DFT results

Experimentally, Mo0.5W0.5Se2 (monolayer, P63/mmc) has an optical gap of 1.63 eV (monolayer, 12 K, photoluminescence). With r2SCAN+rVV10, we obtain for WMoSe4 (space group R3m) (on the lattice of WMoS4) a computed band gap of 0.79 eV.
Calculations on tetragonal VMo$_2$ (space group I4/mmm, no. 139) with HSE yield a computed band gap of 0.00 eV.
Calculations on trigonal ordered Mg$_{0.5}$Zn$_{0.5}$Se (space group P3m1, no. 156) with GGA-PBEsol yield a computed band gap of 1.57 eV.
Experimentally, unstrained Ir (Fm-3m) has a band gap of 0 eV (a metal, no gap). Calculations on fcc Ir (space group Fm-3m) (+1.6% uniaxial strain along [110]) with r²SCAN yield a computed band gap of 0.00 eV.
Calculations on trigonal CdZn$_5$Te$_6$ (space group P3m1, no. 156) (cell parameters taken from MgZn$_5$Te$_6$) with EV93 yield a computed band gap of 1.50 eV.
Calculations on CaRuZn2 (space group P4/mmm) with HSE yield a computed band gap of 0.00 eV.
Experiment gives unstrained GaS (beta polytype, hexagonal, P63/mmc) a band gap of 2.53 eV (300 K, photomodulated reflectance). Calculations on beta-GaS (space group P63/mmc) (-2.25% uniaxial strain along [0001], other dimensions held) with HSE06+D3(BJ) yield a computed band gap of 2.24 eV.
Calculations on SrPdAs (space group P63/mmc) (on the lattice of SrPdP) with MS-B86bl yield a computed band gap of 0.00 eV.